Computed values

The (110) surface of SnGe (space group F-43m) (4.4 Å film, hydrogen-capped) was studied in PBE, where its E_vac − E_CBM equals 3.53 eV. Experiment gives HfO2 (phase not stated) an electron affinity of 2.7 eV. Within PBE, a (100)-oriented surface of anatase HfO₂ (thickness t = 4.0 Å) is found to have an E_vac − E_CBM of 2.89 eV. Experimentally, SiO2 (C2221) has a volume of 15.08 Å³/atom (diffraction). Within BKS (force field), orthorhombic tridymite (SiO₂) (space group C222₁) is found to have an atomic volume of 14.8 Å³/atom. A (010)-oriented surface of Li₃Ga₂AlO₆ (space group C2/m) (thickness t = 4.3 Å) was studied in HSE06@PBE, where its E_vac − E_CBM equals 2.95 eV. In the lab, Ge3N4 (phase not stated) shows a formation enthalpy of -61.9 kJ/mol, or -0.0917 eV/atom (298 K). α-Ge₃N₄ was studied in PBEsol, where its formation enthalpy equals -0.16 eV per atom. Within PBE+D3(BJ), an ultrathin sheet of 1T-PtSe₂ (thickness of 2 layers) is found to have an E_vac − E_CBM of 4.59 eV. Within WC, a (010)-oriented surface of InGa₂Al₃As₆ (space group Cm) (thickness t = 12.2 Å) is found to have an E_vac − E_CBM of 4.15 eV. Within PBEsol, the V_Ba (q = 0) defect in Ba₂CuO₃ (space group Immm) (simulation box of 30 atoms) is found to have an avg. 1NN radial relaxation around the defect (+ outward, − inward) of 0.191 angstrom and a largest atomic shift in the host crystal of 0.229 angstrom.